CrCuAs (P-62m)
functional: DFT (PBE)
remark: not the ground state
energy of formation: 0.09 eV/atom

AgCu<sub>4</sub>In (P-6m2, #187)
functional: DFT (PBE)
remark: doubtful: it includes the strain energy of another functional's geometry
energy of formation: 0.14 eV/atom

Cu<sub>3</sub>TaSe<sub>3</sub>S (R3m, #160)
functional: DFT (PBEsol)
energy of formation: -0.52 eV/atom

MnNiAl<sub>2</sub> (P4/mmm, #123)
functional: rVV10
remark: doubtful: it includes the strain energy of another functional's geometry
energy of formation: -0.46 eV/atom

Cd3In2GeO8 (Cm)
functional: SevenNet-0 (machine-learned potential)
energy of formation: -1.36 eV/atom

Sr<sub>3</sub>Rh<sub>2</sub>O<sub>7</sub> (I4/mmm, #139)
functional: DFT (PBEsol)
energy of formation: -1.92 eV/atom

Nb<sub>3</sub>Co (Pm-3n, #223)
functional: PET-OMat-S (machine-learned potential)
energy of formation: -0.03 eV/atom

In<sub>4</sub>Te<sub>2</sub>SeS (P3m1, #156)
functional: PET-OMAD-S+D3(BJ) (machine-learned potential)
energy of formation: -0.33 eV/atom

BiRuFe<sub>2</sub>O<sub>6</sub> (R3, #146)
functional: AM05
remark: doubtful: it includes the strain energy of another functional's geometry
energy of formation: -1.00 eV/atom

PtNi (R-3m, #166)
functional: TPSS
remark: doubtful: it includes the strain energy of another functional's geometry
energy of formation: -0.04 eV/atom
lab value: PtNi (P4/mmm): formation enthalpy -19 kJ/mol (298 K, calorimetry)

Na<sub>4</sub>Cr<sub>4</sub>PAs<sub>3</sub> (Pmm2, #25)
functional: PET-OMat-S (machine-learned potential)
energy of formation: -0.27 eV/atom

CaBe2Ge2-type SmNi2As2
functional: DFT (PBE)
energy of formation: -0.82 eV/atom

In<sub>2</sub>B<sub>2</sub>P<sub>3</sub>As (R3m, #160)
functional: DFT (PBEsol)
energy of formation: 0.17 eV/atom

CdCrO<sub>2</sub> (Cmmm, #65)
functional: DFT (PBE)
energy of formation: -1.09 eV/atom

Ga<sub>2</sub>SiO<sub>5</sub> (Pnma, #62)
functional: DFT (LDA)
remark: doubtful: it includes the strain energy of another functional's geometry
energy of formation: -2.55 eV/atom

YNi<sub>2</sub>P<sub>2</sub> (I4/mmm, #139)
functional: DFT (r2SCAN)
energy of formation: -1.10 eV/atom